Simulation summary

At the DFT-HSE06 level, BaCu2Ga5 (space group Immm, No. 71) shows a volume of 19 Å³/atom. According to rev-vdW-DF2, WSn3S6Se2 (space group Pm, No. 6) has a volume of 23 Å³/atom. According to DFT (LDA), MgHg4SeTe4 (space group Imm2, No. 44) has a volume of 31 Å³/atom. According to DFT-r2SCAN, Nb5B6 (space group Cmmm) (-1% biaxial strain in the (001) plane) has a volume of 11 Å³/atom. According to rigid-ion Morse (force field), Ca2SnO4 (space group Pbam, No. 55) (+1.5% biaxial strain in the (010) plane) has a volume of 13 Å³/atom. When unstrained Ca2SnO4 (Pbam) is measured, the volume is 13.02 Å³/atom (diffraction). According to PET-OMat-S (machine-learned potential), CrAsSiO (space group Pmma) has a volume of 16 Å³/atom. At the PET-MAD-S 1.6 (machine-learned potential) level, Sr2Pt4SnGeSi2 (space group P-4m2, No. 115) (at 8 GPa) shows a volume of 19 Å³/atom. At the DFT-PBEsol level, BaMg2P2O8 (space group P-3, No. 147) shows a volume of 15 Å³/atom. According to DFT-PBEsol, MnCu2Ga (space group Fm-3m) (started as Fm-3m) has a volume of 13 Å³/atom. At the SevenNet-0 (machine-learned potential) level, OsMn2Al3 (space group P4/mmm, No. 123) shows a volume of 13 Å³/atom. At the DFT-r2SCAN level, CsSrCO3F (space group P-6m2) (-2% biaxial strain in the (11-20) plane) shows a volume of 17 Å³/atom. At the PET-MAD-S 1.6 (machine-learned potential) level, ScB3N4 (space group P-43m, No. 215) shows a volume of 8 Å³/atom.